compound, space group, method, energy of formation [eV/atom], experiment
lead monoxide, Aem2, r2SCAN+rVV10, -1.25, "PbO (litharge (red), P4/nmm): formation enthalpy = -219 kJ/mol (298.15 K)"
EuThSe2, R-3m, r2SCAN, -1.98, -
Na2SnGeP2, Pm, r2SCAN+rVV10, -0.36, -
Bi3SnO7, C2221, r2SCAN+rVV10, -1.42, -
Ag4Mg8ZnAl3Te16, P-4m2, r2SCAN, -0.70, -
Mg3Cd3Te2Se4, P-4m2, r2SCAN+rVV10, -0.94, -
V5O9, C2/c, r2SCAN, -2.63, "V5O9 (P-1): formation enthalpy = -3393 kJ/mol (powder, 298.15 K, combustion calorimetry)"
CoZr2PTe2, R-3m, r2SCAN, -0.95, -
La2GaAlO6, C2/m, r2SCAN+U, -3.38, -
yttrium oxytungstate, P2/c, r2SCAN, -3.32, formation enthalpy = -2929 kJ/mol
Mg11Cd6SnSe6S12, P1, HSEsol, -1.18, -
MnNb35N18, P1, r2SCAN, -1.02, -
Nb3W2Tl, Cmcm, r2SCAN, 0.09, -
Ti4Ge7MoF32, P1, r2SCAN+U+rVV10, -2.83, -
Pd4Pt11Hg2Bi12Te2, R-3m, r2SCAN+rVV10, -0.25, -
Zr19TiSb12N3Te, P312, r2SCAN, -0.99, -